Crystal; Symmetry; System; Theory; Result; experiment
monoclinic Ni2Pt3Co; C2/m; (001) in-plane biaxial strain of +0.75%; PBEsol; "unit-cell parameter a 8.615 Å; lattice parameter b 2.694 Å; cell parameter along the c axis 7.430 Å; crystal density 16.06 g/cm^3; ⟨d_NN⟩ 2.611 Å; shortest Pt–neighbor distance in the first coordination shell 2.607 Å"; -
NaSr2CBr; P4mm; -; PBE; "unit-cell parameter a 5.493 Å; cell parameter along the c axis 5.118 Å; crystal density 3.120 g/cm^3; ⟨d_NN⟩ 2.736 Å"; -
C15b Ni5Zr; -; -; PBE; "unit-cell parameter a 6.704 Å; crystal density 8.482 g/cm^3; ⟨d_NN⟩ 2.494 Å; shortest Ni–neighbor distance in the first coordination shell 2.351 Å; distance from nickel to the furthest atom in its first coordination sphere 2.903 Å"; a = 6.708 Å (powder, X-ray diffraction)
hexagonal BiCuTi; P63/mmc; -; PBE; "unit-cell parameter a 4.734 Å; cell parameter along the c axis 5.781 Å; crystal density 9.483 g/cm^3; ⟨d_NN⟩ 2.786 Å"; -
half-Heusler BiPtLu; -; -; LDA; "unit-cell parameter a 6.514 Å; crystal density 13.92 g/cm^3; ⟨d_NN⟩ 2.821 Å"; a = 6.586 Å (295 K, powder X-ray diffraction refinement)
trigonal Sn4Si4C5Ge3; P3m1; pressure: 1.5 GPa; rev-vdW-DF2; "unit-cell parameter a 3.427 Å; cell parameter along the c axis 26.71 Å; crystal density 5.286 g/cm^3; ⟨d_NN⟩ 2.096 Å; shortest Ge–neighbor distance in the first coordination shell 2.272 Å; distance from germanium to the furthest atom in its first coordination sphere 2.727 Å"; -
monoclinic Ni3Pt3Ge2Si; Pm; -; PBEsol; "unit-cell parameter a 6.239 Å; lattice parameter b 3.473 Å; cell parameter along the c axis 6.309 Å; crystal density 13.00 g/cm^3; ⟨d_NN⟩ 2.356 Å; β (conventional cell) 119.2 deg"; -
tetragonal Al4P3As; I-42m; (001) in-plane biaxial strain of +0.5%; PBEsol; "unit-cell parameter a 5.550 Å; cell parameter along the c axis 10.98 Å; crystal density 2.707 g/cm^3; ⟨d_NN⟩ 2.383 Å; shortest P–neighbor distance in the first coordination shell 2.371 Å; distance from phosphorus to the furthest atom in its first coordination sphere 2.381 Å"; -
cubic Ca2Ge; Fm-3m; -; PBE; "unit-cell parameter a 7.209 Å; crystal density 2.708 g/cm^3; ⟨d_NN⟩ 3.122 Å; shortest Ca–neighbor distance in the first coordination shell 3.122 Å; distance from calcium to the furthest atom in its first coordination sphere 3.122 Å"; -
monoclinic PtTa3Si4; Pm; (001) in-plane biaxial strain of -1%; PBEsol; "unit-cell parameter a 4.988 Å; lattice parameter b 3.839 Å; cell parameter along the c axis 6.356 Å; crystal density 11.73 g/cm^3; ⟨d_NN⟩ 2.458 Å; shortest Pt–neighbor distance in the first coordination shell 2.370 Å"; -
Mo2Ag2Cu; I4mm; -; PBE; "unit-cell parameter a 2.696 Å; cell parameter along the c axis 21.46 Å; crystal density 10.03 g/cm^3; ⟨d_NN⟩ 2.694 Å"; -
GeSi4C4Sn; P3m1; +1.5% biaxial strain in the (0001) plane; rev-vdW-DF2; "unit-cell parameter a 3.138 Å; crystal density 4.243 g/cm^3; ⟨d_NN⟩ 2.002 Å; shortest Ge–neighbor distance in the first coordination shell 2.501 Å; distance from germanium to the furthest atom in its first coordination sphere 2.501 Å; ε_⊥ (normal to the (0001) plane) -0.374 %"; -
tetragonal Co9ErSi4; I4/mcm; -; PBE; "unit-cell parameter a 7.682 Å; cell parameter along the c axis 11.42 Å"; -
rhombohedral Zr2Hf2C3N; R-3m; -; PBEsol; "unit-cell parameter a 3.265 Å; cell parameter along the c axis 31.89 Å; crystal density 9.975 g/cm^3; ⟨d_NN⟩ 2.290 Å; shortest C–neighbor distance in the first coordination shell 2.279 Å; distance from carbon to the furthest atom in its first coordination sphere 2.327 Å"; -
hexagonal La2ZnP2Te; P-6m2; (0001) in-plane biaxial strain of +1.5%; PBE; "unit-cell parameter a 4.664 Å; cell parameter along the c axis 10.90 Å; crystal density 4.306 g/cm^3; ⟨d_NN⟩ 2.650 Å; shortest P–neighbor distance in the first coordination shell 2.216 Å; distance from phosphorus to the furthest atom in its first coordination sphere 2.216 Å"; -
HoCrSi2O7; Cmme; -; PBE+U; "unit-cell parameter a 7.705 Å; lattice parameter b 13.43 Å; cell parameter along the c axis 4.570 Å"; -
tetragonal ScNaK2F6; P4/mmm; -; PBE; "unit-cell parameter a 6.132 Å; cell parameter along the c axis 4.280 Å; crystal density 2.684 g/cm^3; ⟨d_NN⟩ 2.248 Å; shortest Sc–neighbor distance in the first coordination shell 1.991 Å; distance from scandium to the furthest atom in its first coordination sphere 2.140 Å"; -
rhombohedral TiSiC2; R3m; -; PBEsol; "unit-cell parameter a 3.169 Å; cell parameter along the c axis 15.99 Å; crystal density 3.583 g/cm^3; ⟨d_NN⟩ 1.927 Å; shortest C–neighbor distance in the first coordination shell 1.900 Å; distance from carbon to the furthest atom in its first coordination sphere 2.068 Å"; -
MnNiSb6; C2/m; -; PBE; "unit-cell parameter a 13.02 Å; lattice parameter b 9.273 Å; cell parameter along the c axis 9.251 Å; β (conventional cell) 134.7 deg"; -
hexagonal AlB3N4; P-6m2; pressure: 6 GPa; r2SCAN+D3(BJ); "unit-cell parameter a 2.679 Å; cell parameter along the c axis 12.16 Å; crystal density 2.536 g/cm^3; ⟨d_NN⟩ 1.547 Å; shortest B–neighbor distance in the first coordination shell 1.547 Å; distance from boron to the furthest atom in its first coordination sphere 1.547 Å"; -
orthorhombic Mo3WS8; Imm2; (010) in-plane biaxial strain of -1%; PBE+D3(BJ); "unit-cell parameter a 3.118 Å; lattice parameter b 24.24 Å; cell parameter along the c axis 5.401 Å; crystal density 5.924 g/cm^3; ⟨d_NN⟩ 2.394 Å; shortest Mo–neighbor distance in the first coordination shell 2.393 Å"; -
NiWNb2Mo4; P4/mmm; -; PBE; "unit-cell parameter a 4.485 Å; cell parameter along the c axis 6.305 Å; crystal density 10.63 g/cm^3; ⟨d_NN⟩ 2.737 Å; shortest W–neighbor distance in the first coordination shell 2.733 Å; distance from tungsten to the furthest atom in its first coordination sphere 2.733 Å"; -
tetragonal Sn2K2H5Br; P4/mmm; pressure: 1 GPa; r²SCAN; "unit-cell parameter a 4.315 Å; cell parameter along the c axis 11.03 Å; crystal density 3.239 g/cm^3; ⟨d_NN⟩ 2.360 Å; average distance from the K site to its first coordination shell 2.895 Å"; -
orthorhombic Sn8AuPd; C222; -; r²SCAN; "unit-cell parameter a 6.499 Å; lattice parameter b 11.69 Å; cell parameter along the c axis 6.535 Å; crystal density 8.384 g/cm^3; ⟨d_NN⟩ 2.816 Å; shortest Pd–neighbor distance in the first coordination shell 2.802 Å"; -